{"formula": "Ga2Al2P3Sb", "sg": "R3m", "xc": "mBEEF", "average volume per atom [Å3/atom]": 22.4}
{"formula": "TiGe2O6", "sg": "P-31m", "xc": "rigid-ion Morse (force field)", "average volume per atom [Å3/atom]": 9.8}
{"formula": "MgAlPSe", "sg": "R3m", "xc": "HSE06", "average volume per atom [Å3/atom]": 23.1}
{"formula": "NiPd3Ag", "sg": "C2/c", "xc": "HSE06", "average volume per atom [Å3/atom]": 15.1}
{"formula": "SrGa2O4", "sg": "C2", "xc": "r2SCAN", "average volume per atom [Å3/atom]": 14.5, "observed": "SrGa2O4 (P21/c): volume 14.42 Å³/atom (diffraction)"}
{"formula": "Mg4RhPd2Au", "sg": "R-3m", "case": "+2% uniaxial strain along [0001]", "xc": "r2SCAN", "average volume per atom [Å3/atom]": 16.0}
{"formula": "Ga3AlSb4", "sg": "Amm2", "case": "-1.2% uniaxial strain along [001]", "xc": "HSE06", "average volume per atom [Å3/atom]": 28.9}
{"formula": "NaRbK2OI2", "sg": "I4mm", "xc": "PBEsol", "average volume per atom [Å3/atom]": 33.4}
{"formula": "NaZnSb", "sg": "P63mc", "xc": "PBEsol", "average volume per atom [Å3/atom]": 22.2, "observed": "NaZnSb (P4/nmm): volume 24.61 Å³/atom (diffraction)"}
{"formula": "Sr2Co6Al3Ga", "sg": "P-6m2", "xc": "SevenNet-0 (machine-learned potential)", "average volume per atom [Å3/atom]": 16.0}
{"formula": "LaPd2B2C", "sg": "I4/mmm", "xc": "r2SCAN+SOC", "average volume per atom [Å3/atom]": 13.4}
{"formula": "Au5Li", "sg": "P4/mmm", "xc": "MACE-MPA-0 (machine-learned potential)", "average volume per atom [Å3/atom]": 17.3}